DFT results

DFT (PBEsol) predicts that MgCdSe2 [#160] (-1% biaxial strain in the (10-10) plane) has a ΔE vs. the undeformed cell of 1.138 meV/atom and an avg. in-plane stress (+ = tension) of -0.670 GPa. PBE+D3(BJ) predicts that In8Se5S3 [#8] has a V/N of 28 A^3/atom. WC gives Fe [Fm-3m] a density of states within about 0.2 eV of the Fermi energy of 1.584 states/eV per atom, a Fermi velocity averaged over the Fermi surface of 3.852 10⁵ m/s, a spin polarization around the Fermi energy of -6.91 %, an arithmetic mean of the Voigt and Reuss shear moduli of 185.3 GPa, an isotropic Young's modulus in the Voigt–Reuss–Hill (VRH) scheme of 416.4 GPa and a C11 of 353.6 GPa. When Fe (Im-3m) is measured, the shear modulus is 80.26 GPa (298 K) and the Young's modulus is 206 GPa (commercially pure). DFT (PBE) gives TaCrC2 [#123] (remark: doubtful) a density of states within about 0.2 eV of the Fermi energy of 0.520 states/eV per atom. r2SCAN meta-GGA predicts that In2AsSb [P4/mmm] has a density of states within about 0.2 eV of the Fermi energy of 0.562 states/eV per atom and a Fermi velocity averaged over the Fermi surface of 7.759 10⁵ m/s. HSE06@PBE gives TaNO [#12] (+2.25% uniaxial strain along [010]) a calculated smallest valence-to-conduction band gap at the same k-point of 3.638 eV. Experimentally, unstrained TaNO (C2/m) has a smallest direct gap of 2.59 eV (powder, optical). PET-MAD-S 1.6 (machine-learned potential) gives B1 SiC a ΔE (vs. R3m phase) of 796.7 meV/atom. PBE+D3(BJ) gives Ga2SeS [#186] an a-axis lattice constant of 3.679 angstrom, a unit-cell edge length c of 15.68 angstrom, a calculated density of 4.525 g/cm³, an average nearest-neighbor distance ⟨dNN⟩ of 2.408 angstrom, a minimum first-shell coordination distance d_min of Se of 2.449 angstrom and a maximum distance from Se to its first-shell neighbors of 2.449 angstrom. WC predicts that Sn2WSiO8 [#160] has a calculated smallest valence-to-conduction band gap at the same k-point of 2.207 eV. DFT (PBE) predicts that Ta3TiSi4 [Pm-3m] has a calculated density of 8.581 g/cm³, an average nearest-neighbor distance ⟨dNN⟩ of 2.572 angstrom, an a-axis lattice constant of 5.143 angstrom and a mean bond length between the Si site and its 6 nearest neighbours of 2.572 angstrom. r2SCAN meta-GGA predicts that LuYZrTa [#25] (at 8 GPa) has an a-axis lattice constant of 3.152 angstrom, a b-axis length of 5.014 angstrom, a unit-cell edge length c of 5.702 angstrom, a calculated density of 9.878 g/cm³, an average nearest-neighbor distance ⟨dNN⟩ of 3.018 angstrom and a minimum first-shell coordination distance d_min of Zr of 2.949 angstrom. DFT (PBE) gives Ti3Nb3Al2C4 [#164] (+2% biaxial strain in the (0001) plane) a density of states within about 0.4 eV of the Fermi energy of 0.320 states/eV per atom. revPBE predicts that CoPd [#187] has a density of states within about 0.2 eV of the Fermi energy of 0.987 states/eV per atom, a Fermi velocity averaged over the Fermi surface of 3.454 10⁵ m/s, a spin polarization around the Fermi energy of -73.49 % and a largest local spin magnetic moment μ_spin of 1.979 Bohr magnetons. In experiments on CoPd (alloy, Fm-3m), the ordered moment is 2 μB (for Co, neutron diffuse scattering). DFT (PBEsol) predicts that CdZn2Ga2O6 [#160] (remark: doubtful: the gap is so narrow that the bands may be inverted) has an effective mass of electrons of 0.13 m_0. DFT-LDA gives SiGe [Pmma] a K0 of 86 GPa. PBE+U predicts that Rb2ZnV2O7 [#9] has an a-axis lattice constant of 7.460 angstrom, a b-axis length of 14.33 angstrom, a unit-cell edge length c of 10.04 angstrom and a lattice angle β of the conventional cell of 109.6 degrees. r2SCAN meta-GGA gives PrN [#225] a density of states within about 0.2 eV of the Fermi energy of 3.240 states/eV per atom, a Fermi velocity averaged over the Fermi surface of 0.500 10⁵ m/s, a spin polarization around the Fermi energy of 96.44 % and a largest local spin magnetic moment μ_spin of 1.763 Bohr magnetons. optB86b-vdW predicts that KCrO2 [#12] has a calculated bandgap of 1.5 eV. DFT-LDA gives GeSi3 [#160] a calculated bandgap of 0.5 eV. DFT (PBEsol) gives a nanosheet of SnGeRhVSe6 (remark: doubtful) an ionization potential (IP) of 4.4 eV. rev-vdW-DF2 predicts that WO2F2 [#26] (-1% biaxial strain in the (100) plane) has a V/N of 19 A^3/atom. r2SCAN meta-GGA predicts that Sn3PbGe4Si4 [#8] has an a-axis lattice constant of 13.82 angstrom, a b-axis length of 4.179 angstrom, a unit-cell edge length c of 11.89 angstrom, a calculated density of 5.167 g/cm³, an average nearest-neighbor distance ⟨dNN⟩ of 2.473 angstrom and a lattice angle β of the conventional cell of 115.3 degrees. DFT (PBEsol) predicts that Sn2Si3C4Ge [R3m] (+1% biaxial strain in the (0001) plane) has a density of states within about 0.2 eV of the Fermi energy of 0.099 states/eV per atom, a ΔE vs. the undeformed cell of 2.669 meV/atom and an avg. in-plane stress (+ = tension) of 2.999 GPa. DFT (PBE) predicts that delta-WN has a density of states within about 0.2 eV of the Fermi energy of 0.522 states/eV per atom and a Fermi velocity averaged over the Fermi surface of 6.943 10⁵ m/s. PBE+D3(BJ) gives InSbS3 [#12] a calculated density of 4.393 g/cm³, an average nearest-neighbor distance ⟨dNN⟩ of 2.538 angstrom, an a-axis lattice constant of 14.24 angstrom, a b-axis length of 3.662 angstrom, a unit-cell edge length c of 9.923 angstrom and a lattice angle β of the conventional cell of 103.5 degrees. DFT (PBE) gives TaSiC2 [#115] a C13 of 137.5 GPa, a C33 of 326.4 GPa, a C44 of 68.29 GPa, a Poisson's ratio (Voigt–Reuss–Hill average) of 0.355, a speed of sound (longitudinal, polycrystalline) of 5.980 km s⁻¹ and a transverse sound velocity vt of the polycrystalline aggregate of 2.837 km s⁻¹. rev-vdW-DF2 gives Ge4SSe3 [Pmc21] an a-axis lattice constant of 7.674 angstrom, a b-axis length of 4.368 angstrom, a unit-cell edge length c of 10.90 angstrom, a calculated density of 5.085 g/cm³, an average nearest-neighbor distance ⟨dNN⟩ of 2.526 angstrom and a minimum first-shell coordination distance d_min of Se of 2.574 angstrom. SevenNet-l3i5 (machine-learned potential) gives Zn2TiSiO6 [P4/mmm] a C44 of 72.09 GPa. DFT (PBE) predicts that Zn2SSe [#160] has an arithmetic mean of the Voigt and Reuss shear moduli of 29.73 GPa, an isotropic Young's modulus in the Voigt–Reuss–Hill (VRH) scheme of 77.10 GPa and a ΔE (vs. P3m1 phase) of -3.39 meV/atom. DFT (PBE) predicts that BiFe2SbO6 [Cm] (+1% biaxial strain in the (100) plane) has an a-axis lattice constant of 5.412 angstrom, a b-axis length of 5.434 angstrom, a unit-cell edge length c of 10.04 angstrom, a calculated density of 6.091 g/cm³, an average nearest-neighbor distance ⟨dNN⟩ of 1.966 angstrom and a minimum first-shell coordination distance d_min of Sb of 2.054 angstrom. DFT (PBEsol) predicts that In2AlGaO6 [#8] (-1.6% biaxial strain in the (001) plane) has an a-axis lattice constant of 11.88 angstrom, a b-axis length of 3.118 angstrom, a unit-cell edge length c of 6.009 angstrom, a calculated density of 6.333 g/cm³, an average nearest-neighbor distance ⟨dNN⟩ of 1.923 angstrom and a minimum first-shell coordination distance d_min of Ga of 1.821 angstrom. DFT (PBEsol) predicts that SrAl2GeO6 [#123] (at 2 GPa) has a density of states within about 0.2 eV of the Fermi energy of 0.672 states/eV per atom.